| Compound | Space group | Case | Functional | Remark | Result | experimental value |
|---|---|---|---|---|---|---|
| Si1 Tc2(103) surface | I4/mmm, No. 139 | - | r2SCAN | - | work function 4.85 eV | - |
| Cu1 Mg2 | I4/mcm, No. 140 | - | r2SCAN | - | volume 17.7 Å³ per atom | Cu1 Mg2 (Fddd): volume = 18.22 Å³/atom (diffraction) |
| LiBeVO4 | I-4 | - | r2SCANh | - | calculated band gap 5.02 eV | - |
| Zn4Sb2O9 | P-3c1 | (0001) surface | r2SCAN | - | surface energy 0.70 J/m² | - |
| ZrOS | P213 | (201) surface | r2SCAN | - | surface energy 1.06 J/m² | - |
| Al2 Bi2 K1 Ru6 Ti6 | P4̄m2, No. 115 | - | r2SCAN | - | shear modulus 60 GPa; Young's modulus 144 GPa | - |
| Ba4 Ge1 O3 | P2₁/m, No. 11 | - | r2SCAN | - | density 5.69 g/cm³; energy above competing phases 63 meV/atom; cohesive energy 4.76 eV/atom; states at Fermi level 0.05 per eV per atom | - |
| Ga1 Na1 S5 Zn3 | P2₁3, No. 198 | - | r2SCAN+rVV10 | - | bulk modulus 58 GPa | - |
| Al3 Mn1 Ni2(0001) surface | P3̄m1, No. 164 | - | r2SCAN | - | surface energy 1.69 J/m² | - |
| PbTi2O6 | C2/m | - | r2SCAN+rVV10 | - | calculated band gap 1.44 eV | - |
| F2 O4 S1 Sn1 | P4/n, No. 85 | - | G0W0@r2SCAN | - | calculated band gap by G0W0 8.58 eV | - |
| PtGe | P63/mmc | - | r2SCAN | - | formation energy -0.44 eV per atom | PtGe (Pnma): formation enthalpy = -90.79 kJ/mol (direct synthesis calorimetry) |
| Fe3Co7 | Cmmm | - | r2SCAN | - | volume 11.2 Å³ per atom | - |
| Cu3 Na1 S2 | I4̄2d, No. 122 | - | r2SCAN | - | volume 17.1 Å³ per atom | - |
| Cu6 S8 Sn1 W1(101) surface | P4̄m2, No. 115 | - | r2SCAN | - | surface energy 0.49 J/m² | - |
| B1 Fe11 Y1 | P4/nmm, No. 129 | - | r2SCAN | - | magnetic moment 2.14 μB per atom | - |
| Ba1 Rh2 Th1 | P6̄m2, No. 187 | - | r2SCAN | - | volume 26.6 Å³ per atom | - |
| Zr7ReB16 | P6/mmm | - | r2SCAN | - | volume 10.0 Å³ per atom | - |
| O4 Rh1 Ta1 | P2/c, No. 13 | - | HSEsol | - | volume 10.8 Å³ per atom | - |
| ThMo2O8 | P21/c | (010) surface | r2SCAN | perhaps lowered by a distortion | surface energy 0.51 J/m² | - |
| O16 Ru4 Sr3 | P4̄, No. 81 | - | r2SCAN | - | volume 15.4 Å³ per atom | - |
| Ge1 S1 Se1 | P2₁/c, No. 14 | scheme: MBD-FI, parts: layers | HSE06+TS (on r2SCAN+rVV10's structures) | - | exfoliation energy in HSE06+TS 13.7 meV/Å² | - |
| Au2 Cu1 Ti3 | Pmma, No. 51 | - | r2SCAN | - | density 10.39 g/cm³; energy above competing phases 32 meV/atom; cohesive energy 4.48 eV/atom; states at Fermi level 0.81 per eV per atom | - |
| Fe1 N4 V3 | Cm, No. 8 | - | r2SCAN | - | bulk modulus 288 GPa | - |